DFT results

PBEsol predicts that monoclinic ordered CdS$_{0.75}$Te$_{0.25}$ (Pm) has a transverse sound velocity v$_{t}$ of the polycrystalline aggregate of 1.741 km s⁻¹ and a θ$_{D}$^el of 195.1 K.
PBEsol gives CsLiCdTe2 (I-4m2) a calculated E$_{g}$^dir of 1.515 eV.
LDA predicts that B2 ScPt (Pm-3m) has a cell volume per atom of 17 Å3/atom. Experimentally, it has a volume of 17.48 Å³/atom (diffraction).
r²SCAN predicts that RbICl2 (R-3m) has an average electron effective mass of 1.07 m₀.
r²SCAN gives rhombohedral Lu$_{2}$N (R$\bar{3}$m) (on the lattice of Sc2N) a frequency of the lowest Γ-point optical mode (negative values denote imaginary frequencies) of 119.8 cm-1, a ρ$_{ab}$ (phonon-limited, 300 K) of 18.25 μΩ-cm, a phonon resistivity ρ$_{ph}$ parallel to c at T = 300 K of 47.67 μΩ-cm, an electron-phonon mass enhancement parameter λ of 0.368 and an electronic mean free path at T = 300 K of 5.973 nm.
HSE06 predicts that orthorhombic Ir$_{2}$In$_{2}$B (Immm) (at 3 GPa) has a D(E) averaged from about 0.2 eV below to about 0.2 eV above E$_{F}$ of 0.265 states/eV per atom.
r2SCAN+D3(BJ) gives orthorhombic TaSn (Cmmm) a calculated electronic band gap of 0.0 eV.
SevenNet-l3i5 (machine-learned potential) predicts that tetragonal HfGeO$_{4}$ (hafnium germanate) (I4$_{1}$/amd) has a c$_{44}$ of 83.86 GPa, a maximum zone-centre vibrational frequency of the computational cell of 866.7 cm-1, a ν (Hill average) of 0.311, a longitudinal sound speed in the polycrystalline material of 6.587 km s⁻¹, a transverse sound velocity v$_{t}$ of the polycrystalline aggregate of 3.450 km s⁻¹ and a θ$_{D}$^el of 504.3 K.